Simulation summary

Compound & Space group & System & experiment & Functional & Remark & Result \\
\hline
ordered Hf$_{0.5}$Ti$_{0.5}$N & P3m1 & Mo$_{Hf}$ defect (site 2 of 3), 1 in 12 & - & rSCAN & - & electronic density of states near the Fermi level (within about 0.4 eV) 0.354 states/eV per atom \\
Br1 Pb1 S2 Sb1 & C2/m & P$_{S}$ defect (4-fold site), 1 in 12 & - & PBE & - & substitutional energy 1.59 eV \\
BiSbS3 & C2/m & sheet, 1 layer & - & PBE+D3(BJ) & - & cleavage energy 0.35 J m-2 \\
ScInN2 & P4/mmm & (110) surface, 11.4 Å film & - & PBEsol & - & γ$_{surf}$ 1.04 J m-2 \\
titanium vanadium silicide (TiVSi$_4$) & P2$_1$/m & W$_{V}$ defect, 1 in 4 & - & LDA & doubtful: it includes the strain energy of another functional's geometry & substitutional energy 1.14 eV \\
zinc-blende InSb & F-43m & (110) surface, 13.9 Å film & - & PET-OMat-S (machine-learned potential) & - & γ$_{surf}$ 0.35 J m-2 \\
strontium copper arsenide (SrCu$_4$As$_2$) & R$\bar{3}$m & (10$\bar{1}$0) face, 6.1 Å film & - & LDA & doubtful: it includes the strain energy of another functional's geometry & γ$_{surf}$ 1.35 J m-2 \\
M'-yttrium orthotantalate & P2/c & - & volume 12.25 Å³/atom (diffraction) & MACE-MPA-0 (machine-learned potential) & - & volume 12.7 Å3/atom \\
Fe$_3$Co$_2$Pt intermetallic & P2/m & - & - & PW91 & - & net spin moment 2.09 μ_B/atom \\
magnesium zinc cadmium oxide (MgZnCdO$_3$) & Cm & - & - & LDA & - & E$_f$ -1.97 eV atom⁻¹ \\
Fe3Sn & Fm-3m & (110) surface, 8.4 Å film & - & PBEsol & - & γ$_{surf}$ 1.72 J m-2 \\
3R-MoTe2 & R3m & sheet, 1 layer & MoTe2 (P63/mmc): electron affinity 4.14 eV (film, 5.6 nm, UPS valence edge combined with the Tauc gap) & LDA & - & CBM depth below vacuum 3.94 eV \\
cobalt palladium nickel silicide (CoPdNiSi$_6$) & Imm2 & (1 0 0) face, 5.7 Å film & - & PBEsol & - & γ$_{surf}$ 1.54 J m-2 \\
C49 HfSi2 & Cmcm & (001) surface, 9.1 Å film & - & PBE & doubtful & electronic density of states near the Fermi level (within about 0.2 eV) 0.302 states/eV per atom \\
cesium potassium silver oxide (CsK$_3$Ag$_4$O$_4$) & Imm2 & - & - & AM05 & doubtful: it includes the strain energy of another functional's geometry & mixing enthalpy with respect to I4/mmm CsAgO and I4/mmm KAgO 15.87 meV per atom \\
Bi3SbO2S4 & - & sheet & - & PBEsol+D3(BJ) & doubtful: it includes the strain energy of another functional's geometry & E$_f$ -0.56 eV atom⁻¹ \\
Ba1 Nb1 O6 Pb1 Zr1 & I4/mmm & - & - & PBEsol & doubtful: the cell and its end members may not have kept one structure & mixing enthalpy with respect to P4/mmm BaPbNb$_2$O$_6$ and P4/mmm BaPbZr$_2$O$_6$ 14.33 meV per atom \\
WSTe & Pm & - & - & PBE+D3(BJ) & - & mean spacing of neighbouring layers 6.567 Å \\
calcium lead molybdenum oxide (CaPbMo$_2$O$_8$) & I$\bar{4}$ & - & - & SCAN & doubtful: it includes the strain energy of another functional's geometry & E$_f$ -2.40 eV atom⁻¹ \\
Mg5Ge & R32 & Cd substituting for Mg (next to 3 Ge and 9 Mg), 1 in 20 & - & PBE & doubtful & substitutional energy -0.17 eV \\
cobalt monoaluminide & R$\bar{3}$m & (10$\bar{1}$1) face, 4.7 Å film & - & PBE & - & nearest-neighbor distance averaged over all atoms 2.374 Å; film thickness (nucleus to nucleus) 3.373 Å; minimum atomic pair distance r$_{min}$ 2.345 Å \\
As3 Ga2 In2 Sb1 & Pm & - & - & PBE & - & E$_f$ -0.21 eV atom⁻¹ \\
barium copper phosphide (BaCuP) & P6$_3$/mmc & - & a = 4.239 Å (X-ray diffraction) & PBE & - & a-axis lattice constant 4.221 Å; c-axis lattice parameter 9.276 Å \\
Sn5SiGe6 & P31m & As substituting for Ge (site 1 of 3), 1 in 18 & - & r2SCAN & - & a-axis lattice constant 7.396 Å; c-axis lattice parameter 6.981 Å; mean dopant-site bond length (CN = 4) 2.671 Å; change in average atomic volume 0.718 % \\
MgCdZnHgTe4 & Aem2 & - & - & r2SCAN & - & effective mass of electrons 0.10 m₀ \\
ordered Sn$_{0.5}$Ge$_{0.5}$ & R$\bar{3}$m & - & - & PBEsol & - & volume 28.5 Å3/atom \\
Br1 Cl2 Cs1 Cu1 & Cmcm & (1 0 0) face, 7.2 Å film & - & PBEsol & - & electronic density of states near the Fermi level (within about 0.2 eV) 0.576 states/eV per atom; degree of spin polarisation around E$_F$ -83.69 %; maximum spin magnetic moment on a single atom 0.507 μB \\
molybdenum niobium sulfide (MoNbS$_4$) & P$\bar{6}$m2 & V$_{S}^{0}$ defect (next to 3 Nb), 24-atom cell & - & LDA & - & electronic density of states near the Fermi level (within about 0.4 eV) 0.280 states/eV per atom \\
α-manganese monotelluride & P6$_3$/mmc & - & volume 25.08 Å³/atom (diffraction) & PBE & not the ground state & volume 22.8 Å3/atom \\
moly disilicide & Fmmm & Mo$_{Si}^{0}$ defect, under +0.75% of biaxial strain in the (110) plane, 27-atom cell & - & PBE & doubtful & electronic density of states near the Fermi level (within about 0.4 eV) 0.351 states/eV per atom \\
Mo1 S1 Se2 Te3 W2 & - & ultrathin sheet & - & WC & doubtful: it includes the strain energy of another functional's geometry & E$_f$ -0.41 eV atom⁻¹ \\
C1 Hf1 N1 Zr1 & P2$_1$/m & - & - & PBE & doubtful: it includes the strain energy of another functional's geometry & E$_f$ -1.50 eV atom⁻¹ \\